Formula; Symmetry; System; Theory; Remark; Result; experiment
CdPbTe₂; R3̄m; -; DFT-PBEsol; -; volume 30 Å³/atom; -
N₅NbTi₄; R3̄m; -; PET-OMat-S (machine-learned potential); -; bulk modulus 275 GPa; -
AlB2P3; Cmcm; -; r2SCAN+rVV10; -; computed smallest direct gap 0.968 eV; -
Ca₂O₆TiV; P4/mmm; -; DFT-PBE; doubtful; "density of states at the Fermi level 0.274 states/eV per atom; largest spin moment on one atom 0.387 μB"; -
BaO₉Pb₂Sn₃; P4/mmm; +3% biaxial strain in the (001) plane, other dimensions held; MACE-MPA-0 (machine-learned potential); -; "energy relative to the unstrained cell 23.66 meV/atom; mean in-plane stress, positive in tension 8.119 GPa"; -
NbNF; Cmmm; -; DFT-PBEsol; -; "lattice constant a 6.714 Å; lattice constant b 7.551 Å; lattice constant c 2.971 Å; density 5.552 g/cm³; mean distance to the nearest neighbour 2.040 Å"; -
ordered WS₀.₅Se₁.₅; -; 2D sheet, +2% uniaxial strain in its plane, at right angles to a shortest lattice vector; DFT-PBE; doubtful; electron affinity 3.6 eV; -
InMn₆Sb; P6̄m2; no spin; PW91; doubtful: it includes the strain energy of another functional's geometry; energy relative to the ferromagnetic start 264.5 meV per Mn atom; -
Ni₂PdPt; Cm; spins alternating (100) planes; LAK; -; "density of states within about 0.2 eV of the Fermi level 1.038 states/eV per atom; mean Fermi velocity 2.510 10⁵ m/s; spin polarisation near the Fermi level -30.43 %; largest spin moment on one atom 0.971 μB"; -
Ag₂Na; Fd3̄m; -; DFT-PBE; -; density of states within about 0.2 eV of the Fermi level 0.286 states/eV per atom; -
Mo₂Ta; I4/mmm; -; DFT-PBE; -; volume 16 Å³/atom; -
FeRuSi₂Y₂; P4̄m2; -; DFT-PBEsol; -; volume 18 Å³/atom; -
pyrite-type CdS2; Pa-3; -; PET-OMAD-S (machine-learned potential); -; volume 21 Å³/atom; -
Ba₂O₆TiZr; P4mm; -; DFT-PBEsol; without LO-TO splitting; highest zone-center phonon frequency 754 cm-1; -
wurtzite AlN; -; +0.75% biaxial strain in the (0001) plane; DFT-PBEsol; without LO-TO splitting; highest zone-center phonon frequency 707 cm-1; AlN (F-43m): highest zone-centre phonon 646 cm⁻¹ (film, infrared spectroscopic ellipsometry)
BaO₃Sr₂; P3̄m1; P-3m1 order with 33% unlike pairs; r2SCANh; -; computed band gap 4.0 eV; -
HfO₃Sr; P4/mbm; -0.75% uniaxial strain along [110]; DFT (r2SCAN); -; mean transverse strain 0.128 %; -
w-BN; P63mc; +3% biaxial strain in the (0001) plane, other dimensions held; GW (G0W0@PBE); -; computed smallest direct gap 9.711 eV; BN (hexagonal (layered), P63/mmc): smallest direct gap 6.42 eV (film, 300 K, photocurrent excitation spectroscopy)
Co₃Fe₅Pt₂; P4/mmm; on the lattice of Fe5Co3Ni2; WC; -; net magnetic moment 1.8 μB/atom; -
MnGa2O4; Fd-3m; -; hybrid DFT (HSE06); -; computed band gap 3.1 eV; -
CsCl-type CoSi; -; -; DFT (r2SCAN); doubtful; net magnetic moment 0.5 μB/atom; -
ordered Zr₀.₅Ti₀.₅O₂; Cmmm; +1% biaxial strain in the (001) plane; HSE03; -; computed smallest direct gap 3.514 eV; unstrained Zr0.5Ti0.5O2 (alloy, Pbcn): band gap 3.65 eV (diffuse reflectance at room temperature)
Cu₄GaIn₃O₈; P2/m; -; DFT (r2SCAN); doubtful; hole mass (harmonic mean over directions) 2.820 m_e; -
AlGaNSb; R3m; -; MACE-MPA-0 (machine-learned potential); doubtful: it relaxed to a cell whose proportions differ from the given one's by over 8%; formation energy -0.1 eV/atom; -
Cs4HfSnCl12; R-3m; -3% biaxial strain in the (10-10) plane; PET-OMat-S (machine-learned potential); -; "energy relative to the unstrained cell 3.324 meV/atom; mean in-plane stress, positive in tension -0.549 GPa"; -
S₃Se₃Sn₂V; P3m1; -1% biaxial strain in the (0001) plane; DFT (LDA); -; net magnetic moment 0.1 μB/atom; -
Cs2PbSnCl6; P4/m; -3% uniaxial strain along [110], other dimensions held; DFT-PBEsol; -; "hole mass (harmonic mean over directions) 0.168 m_e; energy relative to the unstrained cell 4.921 meV/atom; uniaxial stress, positive in tension -1.340 GPa"; -
MoSi₄Zr; Cmme; -; optB88-vdW; -; density of states within about 0.4 eV of the Fermi level 0.311 states/eV per atom; -
O₈Ti₃V; C2/m; -; DFT-PBEsol; -; largest spin moment on one atom 0.673 μB; -
corundum-type O₃Rh₂; -; +1.6% biaxial strain in the (0001) plane; DFT-PBE; -; volume 11 Å³/atom; -
W2MoSi6; C222; +0.5% biaxial strain in the (001) plane; DFT (r2SCAN); -; "energy relative to the unstrained cell 0.917 meV/atom; mean in-plane stress, positive in tension 2.176 GPa"; -
Co₂PtRuSi₈; Pmmm; -; DFT-PBEsol; without LO-TO splitting; highest zone-center phonon frequency 404 cm-1; -